FeCoNi6 (P4/mmm) by DFT (PBEsol) => electronic DOS in a window of about ±0.2 eV centered on the Fermi energy 1.286 states/eV per atom, spin polarisation near the Fermi level -75.89 %, maximum site-projected spin moment 2.798 μ_B
MnPTe3, free-standing 2D crystal by DFT (LDA) (remark: doubtful) => maximum site-projected spin moment 1.590 μ_B
SrH2 (Pnma), on the lattice of BaH2 by HSE06@PBE => calculated electronic band gap 4.11 eV
Co2Fe (P-3m1) by DFT (PBEsol) => electronic DOS in a window of about ±0.2 eV centered on the Fermi energy 1.097 states/eV per atom, Fermi-surface average of vF 2.890 10⁵ m/s, spin polarisation near the Fermi level -47.04 %, maximum site-projected spin moment 2.261 μ_B
SnSi4C5 (R3m), +0.8% uniaxial strain along [0001] by DFT (PBE) => length of lattice vector a 3.190 Å, lattice parameter c 39.76 Å, mass density 4.140 g/cc, average nearest-neighbour interatomic distance 1.920 Å, minimum distance from Si to its nearest neighbors 1.866 Å, d_max from Si to its first coordination shell 1.946 Å
Al3In2P2As3 (R3m) by RPBE => me* 0.08 m_0
3R-MoSe2, +2% biaxial strain in the (0001) plane by PBE+D3(BJ) => E_strained − E_unstrained 10.02 meV/atom, half-trace of the in-plane stress tensor (compression negative) 4.077 GPa
B2 CoFe (Pm-3m), -2% uniaxial strain along [110] by RPBE => volume per atom 11.9 Å³/atom; vs experiment: unstrained CoFe (Pm-3m): volume = 11.66 Å³/atom (diffraction)
ZnSnO2 (Pm) by MACE-MPA-0 (machine-learned potential) (remark: doubtful: it includes the strain energy of another functional's geometry) => E_form -1.30 eV per atom
L12 PtFe3 (Pm-3m), -1% biaxial strain in the (001) plane by DFT (PBE) => lowest optical phonon frequency at Γ (imaginary shown as negative) 127.2 cm-1
W2SrBaO6 (Fm-3m) by DFT (PBE) => electronic DOS in a window of about ±0.2 eV centered on the Fermi energy 0.311 states/eV per atom
Hf2TiSiO8 (Pm) by DFT (PBEsol) => E_form -3.21 eV per atom
Ge3N4 (I-43d) by HSE06@PBE => calculated electronic band gap 3.32 eV
TiAg2BaSe4 (I222), -2% biaxial strain in the (010) plane by PET-MAD-S 1.6 (machine-learned potential) => volume per atom 26.8 Å³/atom
Fe5Co3 (C2/m), -2.4% biaxial strain in the (001) plane by DFT (PBEsol) => length of lattice vector a 4.740 Å, b lattice parameter 7.720 Å, lattice parameter c 4.731 Å, mass density 8.894 g/cc, average nearest-neighbour interatomic distance 2.367 Å, minimum distance from Fe to its nearest neighbors 2.370 Å
SnGe2N4 (Imma), +2% biaxial strain in the (001) plane, other dimensions held by DFT (PBE) => direction-averaged hole mass mh (harmonic mean) 0.721 m_0